Benchmark for L21 ZrCo2Al

Lattice constant a
- calculated, r²SCAN: 6.044 Å
- calculated, GGA-PBEsol: 5.995 Å
- lab: 6.082 Å (L21 Heusler, polycrystal, X-ray Debye-Scherrer)
- lab: 6.078 Å (Heusler)
- lab: 6.081 Å (L2_1 (Heusler))

Net moment
- calculated, r2SCAN+rVV10: 0 μB/atom
- calculated, rVV10: 0.251 μB/atom
- calculated, HSE12s: 0.736 μB/atom
- calculated, GGA-PBEsol: 0.245 μB/atom
- calculated, GGA-PBE: 0.25 μB/atom
- calculated, rev-vdW-DF2+SOC: 0.24 μB/atom
- calculated, LDA: 0 μB/atom
- calculated, r²SCAN: 0 μB/atom
- calculated, HSE: 0.258 μB/atom
- calculated, OFR2: 0.25 μB/atom
- calculated, MS0: 0.251 μB/atom
- lab: 0.152 μB (saturation moment per atom, at 4.2 or 5 K)
- lab: 0.1975 μB (saturation moment per atom)